Calculated properties

cadmium selenite (CdSeO3) (P2_1/c, monoclinic) / r²SCAN / average volume per atom 16 Å^3/atom [experimental value: volume = 15.42 Å³/atom (298 K, diffraction)]
Heusler Pd2ZrAl / r²SCAN / B0 160 GPa
LBO (LBO) / r²SCAN / high-frequency dielectric constant ε∞ (r2SCAN) 2.56
Mg5Tl2 (Ibam) / r²SCAN / ΔHf -0.1 eV atom⁻¹
intermetallic Ir2Cu (P-6m2, hexagonal) / r²SCAN / ΔHf 0.1 eV atom⁻¹
KFeOF2 (Imma, orthorhombic) / r²SCAN+U / ΔHf -2.5 eV atom⁻¹
CoICl (Pna21) / r²SCAN+U / maximum local moment m_max 2.55 Bohr magnetons / saturation magnetization 0.00 T / min(E_non-FM) − EFM -26 meV per magnetic atom
Cu3TaTe4 (P-43m) / r²SCAN+D3 / average volume per atom 26 Å^3/atom
Sr2MnTiO6 (Fm-3m) / r²SCAN+U / saturation magnetization 0.00 T
Ce2NiGe6 (cerium nickel germanide) (C2/m, monoclinic) / r²SCAN / ρ 7.12 g/cm³ / decomposition energy (negative if stable) 6 meV per atom / cohesion energy 4.56 eV atom⁻¹ / Fermi-level density of states 0.37 per eV per atom
KCoFeO4 (potassium cobalt iron oxide) (I-4, tetragonal) / r²SCAN / net spin moment 0.0 μB/atom
intermetallic Na5Bi2 (R-3m, rhombohedral) / r²SCAN / ΔHf -0.4 eV atom⁻¹
CaMgGe (Pnma) / r²SCAN / computed energy gap 0.2 eV
α-germanium(II) telluride (R3m, rhombohedral) / r²SCAN+rVV10 / B0 37 GPa [experimental value: bulk modulus = 38.7 GPa (rhombohedral, ceramic, 300 K, derived from ultrasonic sound velocities)]
sodium borofluoride (NaBF4) (P-43m, cubic) / r²SCAN / ρ 2.50 g/cm³ / decomposition energy (negative if stable) 51 meV per atom / cohesion energy 4.92 eV atom⁻¹ [experimental value: NaBF4 (ferruccite, Cmcm): density = 2.496 g/cm³]
CaMnTc2O6 (calcium manganese technetium oxide) (P4_2/nmc, tetragonal) / r²SCAN+U / average volume per atom 11 Å^3/atom